{"compound": "Sb₂B₄O₈(C₂O₄)", "space_group": "P1̄", "method": "r2SCAN+rVV10", "theoretical direct gap Eg^dir [eV]": 3.40}
{"compound": "BeO", "space_group": "P6222", "method": "r2SCAN meta-GGA", "r2SCAN electronic dielectric constant": 3.34, "experimental value": "BeO (P63mc): electronic permittivity 2.9 (square of refractive index)"}
{"compound": "rock-salt strontium telluride", "method": "r2SCAN meta-GGA", "G [GPa]": 22, "Young's modulus (Y) [GPa]": 56}
{"compound": "AlZr₂Se₆", "space_group": "R3̄m", "method": "r2SCAN+rVV10", "E_form [eV atom⁻¹]": -1.2}
{"compound": "NiAs-type MnO", "space_group": "P63/mmc", "method": "r2SCAN+rVV10", "E_form [eV atom⁻¹]": -1.8, "experimental value": "MnO (Fm-3m): formation enthalpy -385.2 kJ/mol (powder, tabulated thermochemical value)"}
{"compound": "NaMoSi₂O₆", "space_group": "C2/c", "method": "r2SCAN meta-GGA", "net magnetization [μB/atom]": 0.0}
{"compound": "YAlO₃ (yttrium orthoaluminate)", "space_group": "Cmcm", "method": "r2SCAN meta-GGA", "cell volume per atom [Å³ per atom]": 10, "experimental value": "YAlO3 (P63/mmc): volume 12.34 Å³/atom (diffraction)"}
{"compound": "MnFe₂F₈", "space_group": "Cmmm", "method": "r2SCAN+U", "G [GPa]": 38, "Young's modulus (Y) [GPa]": 98}
{"compound": "FeCo₇", "space_group": "P6̄m2", "method": "r2SCAN meta-GGA", "largest local moment [μ_B]": 2.87, "magnetization [T]": 2.03, "spin polarization ratio at the Fermi energy (absolute value) [%]": 71, "E(lowest non-FM order) − E(FM) [meV per magnetic atom]": 139}
{"compound": "Fe₃GaO₄F₄", "space_group": "P1", "method": "r2SCAN+U", "net magnetization [μB/atom]": 0.0}
{"compound": "LiFeRh₂O₅", "space_group": "P2₁/m", "method": "r2SCAN+U", "theoretical direct gap Eg^dir [eV]": 0.51}
{"compound": "BaSr₃Pt₅", "space_group": "Pbcm", "method": "r2SCAN meta-GGA", "E_form [eV atom⁻¹]": -0.9}
{"compound": "BaHfTe₂", "space_group": "Pmmn", "method": "r2SCAN meta-GGA", "cell volume per atom [Å³ per atom]": 36}
{"compound": "NaFe₄Sb₁₂", "space_group": "P1", "method": "r2SCAN meta-GGA", "cell volume per atom [Å³ per atom]": 24}
{"compound": "Sc2SbS5", "space_group": "P-1", "method": "r2SCAN+rVV10", "cell volume per atom [Å³ per atom]": 24}
{"compound": "Li₂BeCl₄", "space_group": "I4̄", "method": "r2SCAN meta-GGA", "volumetric mass density [g/cm³]": 1.89, "energy relative to competing phases [meV atom⁻¹]": 20, "cohesive energy Ec [eV atom⁻¹]": 3.62}